compound & space group & case & functional & remark & result & experiment \\
\hline
PbSi2N4 & I-42d & on the lattice of GeSi2N4 & GGA-PBEsol & - & calculated minimum direct band gap 1.772 eV & - \\
Si5GeN8 & Pm & +1.5% uniaxial strain along [100] & GFN1-xTB (tight binding) & doubtful & CBM effective mass 0.71 m_e & - \\
BaSrRu$_{2}$O$_{6}$ & Imm2, #44 & - & HSEsol & - & maximum local spin moment 1.140 μB & - \\
CoAl$_{2}$ & P-3m1, #164 & - & rVV10 & without LO-TO splitting & highest optical phonon frequency at Γ 347 cm⁻¹ & - \\
2H-WSe$_{2}$ & P6$_{3}$/mmc, #194 & +1.5% biaxial strain in the (0001) plane & GFN1-xTB (tight binding) & - & E(ε) − E(0) 5.209 meV atom⁻¹; ⟨σ$_{∥}$⟩ (tension positive) 2.891 GPa & - \\
TaW2ReS8 & P-6m2 & - & GGA-PBE & doubtful: it includes the strain energy of another functional's geometry & E$_{f}$ -0.80 eV atom⁻¹ & - \\
KLaTe$_{2}$ & R-3m, #166 & +1% uniaxial strain along [1-100] & GGA-PBE & - & E(ε) − E(0) 0.445 meV atom⁻¹; uniaxial stress (tension positive) 0.372 GPa & - \\
TiVO4 & Cmmm & -2% uniaxial strain along [001] & GGA-PBE & - & lattice parameter a 6.559 Å; b lattice parameter 6.618 Å; unit-cell edge length c 2.845 Å; mass per unit volume 4.379 g/cc; average nearest-neighbor distance 1.921 Å; shortest O–X distance (X in the first shell) 1.912 Å & - \\
Ni$_{2}$HfTiO$_{6}$ & R3, #146 & +0.8% biaxial strain in the (0001) plane & GGA-PBEsol & - & magnetization M 0.40 μB/atom & - \\
PtSn4 & Ccce & +1.5% uniaxial strain along [001] & r²SCAN & - & density of states N(E) averaged over approximately E$_{F}$ ± 0.2 eV 0.278 states/eV per atom & - \\
IrSi & P2$_{1}$3, #198 & - & r²SCAN & - & B$_{0}$ 270 GPa & - \\
ZnSiSb2 & R3m & - & GGA-PBE & - & mass per unit volume 4.891 g/cc; average nearest-neighbor distance 2.612 Å; lattice parameter a 4.337 Å; unit-cell edge length c 21.07 Å; average of the 4 shortest interatomic distances from the Sb site 2.654 Å & - \\
Bi$_{2}$Sb$_{2}$Se$_{3}$Te$_{3}$ & Cm, #8 & - & PBE+D3(BJ) & - & calculated electronic band gap 0.21 eV & - \\
Cs2MnSnTe4 & Fddd & - & GGA-PBE & - & hole effective mass (harmonic mean over directions) 0.390 m_e; maximum local spin moment 4.186 μB & - \\
Nb$_{2}$O$_{5}$ & Cmmm, #65 & +2.4% uniaxial strain along [100] & SevenNet-l3i5 (machine-learned potential) & - & V/N 14.6 Å³ per atom & unstrained Nb2O5 (C2/c): volume 11.91 Å³/atom (diffraction) \\
Y$_{3}$TiO$_{6}$ & P-62m, #189 & +1.5% biaxial strain in the (0001) plane & GGA-PBEsol & - & density of states N(E) averaged over approximately E$_{F}$ ± 0.2 eV 0.458 states/eV per atom; spin polarization P close to the Fermi level 69.97 %; maximum local spin moment 0.499 μB; E(ε) − E(0) 3.118 meV atom⁻¹; ⟨σ$_{∥}$⟩ (tension positive) 2.137 GPa & - \\